At the LDA level, Ba3Ge2Se8Sr in Pm, no. 6 shows a calculated smallest direct gap of 1.398 eV.

At the HSE06 level, Mg4La5Y3 in I4/mmm shows a formation energy of -0.09 eV/atom.

At the HSE06 level, BaIn2P2 in R-3m shows a calculated band gap of 0.64 eV.

At the PBEsol level, BrF2Li in R-3m, no. 166 (remark: doubtful) shows a static dielectric constant of 35.4.

According to SCAN, Rh3Sb in Pm-3m, no. 221 (-1.2% biaxial strain parallel to (001)) has a calculated band gap of 0.00 eV.

At the MS1 level, Y2Zn4AlGa3 in C222 shows a density of states within about 0.2 eV of the Fermi level of 0.218 states/eV per atom.

At the TPSS level, BaN2Ti in P4/nmm, no. 129 shows a formation energy of -1.33 eV/atom.

According to r2SCAN+rVV10, Te2V in R3m, no. 160 has a lowest optical phonon at the zone centre (negative if imaginary) of 92.79 cm⁻¹.

According to r2SCAN, C4Si3Ti in P-4m2, no. 115 has a volume of 11.0 Å³/atom.

At the r2SCAN+rVV10 level, dhcp Pd (remark: doubtful) shows a density of states within about 0.2 eV of the Fermi level of 2.059 states/eV per atom and a Drude plasma energy (along c) of 4.648 eV. In the lab, Pd (Fm-3m) shows a plasma energy of 5.46 eV (Drude fit by eye to infrared optical constants).

At the PBEsol0 level, O2Si in C2221, no. 20 shows a calculated band gap of 8.23 eV. Experiment gives O2Si (quartz, P3121) a band gap of 9.0 eV (approximate).

According to PBEsol, zinc blende GeSn (at 2 GPa) has a volume of 27.5 Å³/atom.